- Mg3Be4Te7 [C2]: r2SCAN+rVV10 volume per atom 26.7 Å3/atom
- triclinic tungsten rhenium oxide (W5Re2O22) [P-1]: r2SCAN+U+rVV10 density ρ 6.97 g/cc, energy above the lowest-energy combination of other phases 38 meV/atom
- hexagonal NdZnAsO [P63mc]: HSE (remark: 4f levels left out) calculated direct gap E_g^dir 1.80 eV, calculated band gap including spin-orbit coupling 1.71 eV; vs lab value: NdZnAsO (P4/nmm): optical gap = 1.9 eV (roughly, at an unstated temperature, by optical measurement)
- alpha-ZnP2 [P43212]: r2SCAN+rVV10 volume per atom 19.4 Å3/atom; vs lab value: volume = 19.99 Å³/atom (diffraction)
- orthorhombic BaSc4Ru2Sn intermetallic [Cmcm], compare: mixture: DFT-LDA V_0 (LDA) 22.17 Å3/atom, E_form calculated within the LDA -0.580 eV per atom
- LiCdAlP2 [I212121]: r²SCAN volume per atom 19.4 Å3/atom
- hexagonal iron tungsten nitride (FeWN2) [P-6m2]: r²SCAN volume per atom 9.8 Å3/atom
- trigonal KNiIO6 [P312]: r²SCAN optical dielectric constant calculated with r2SCAN 4.37